GeO (Cmc2<sub>1</sub>, orthorhombic); rev-vdW-DF2; longest distance from O to its first shell of neighbours: 1.997 Å
Na2Ba2H3F3 (P-4m2), at 12 GPa; PBEsol+D3(BJ); hole mass (harmonic mean over directions): 1.267 m_e
orthorhombic NiGe (Pnma); PBEsol; volume: 13.1 Å³ per atom; vs experimental value: volume 13.40 Å³/atom (diffraction)
MoW<sub>2</sub>O<sub>9</sub> (Cmmm, orthorhombic), +2% uniaxial strain parallel to [100]; PET-OMat-S (machine-learned potential); volume: 15.7 Å³ per atom
AgNaTe (P4/nmm, tetragonal); PET-OMAD-S (machine-learned potential) (remark: without LO-TO splitting); highest zone-center phonon: 145 cm⁻¹
Ti<sub>3</sub>CaBa<sub>2</sub>O<sub>9</sub> (Cmm2, orthorhombic); r2SCAN; calculated smallest direct gap: 2.740 eV
TiSi<sub>2</sub> (Fm-3m, cubic); PBE; density: 3.286 g/cm³; mean distance to the nearest neighbour: 2.575 Å; lattice constant a: 5.947 Å; mean distance from the Ti site to its 8 nearest neighbours: 2.575 Å; vs experimental value: TiSi2 (Fddd): density 4.1 g/cm³
Pd<sub>2</sub>GeSi (P2<sub>1</sub>/m, monoclinic); MS2; density of states within about 0.2 eV of the Fermi level: 0.271 states/eV per atom